DFT results

* monoclinic Al4AsP2Sb (space group Cm, no. 8): GGA-PBE (remark: doubtful) m_e* 0.32 m_e
* S2Te2VW, atomically thin sheet, +1.5% biaxial strain in its plane: GGA-PBEsol (remark: doubtful) electron work function 4.8 eV
* ScInAl2N4 (space group Aem2): GGA-PBEsol m_e* 0.28 m_e
* monoclinic ordered Sn0.5Si0.5O2 (space group C2, no. 5), -2% uniaxial strain along [001]: GGA-PBE elastic strain energy 0.906 meV per atom, applied uniaxial stress (σ > 0 for tension) -0.613 GPa
* monoclinic Br6CsGe2Rb (space group Pm, no. 6), on the lattice of CsRbGe2I6: PBE0 theoretical min. direct gap 4.957 eV
* CrSBr (space group Pmmn), spins ferromagnetic: r²SCAN magnetic moment per atom 1.0 Bohr magnetons per atom; vs expt.: CrSBr (orthorhombic layered van der Waals, Pmmn): saturation moment per atom = 0.9167 μB (single crystal, in a saturating field, magnetization)
* monoclinic Al6NbTi (space group C2/m, no. 12), +2% biaxial strain in the (100) plane, other dimensions held: GGA-PBE theoretical energy band gap 0.0 eV
* galena (lead sulphide) (space group Fm-3m, no. 225), +3.6% shear strain between [001] and [110]: GGA-PBE theoretical min. direct gap 0.458 eV; vs expt.: unstrained PbS (rocksalt, Fm-3m): smallest direct gap = 0.41 eV (300 K)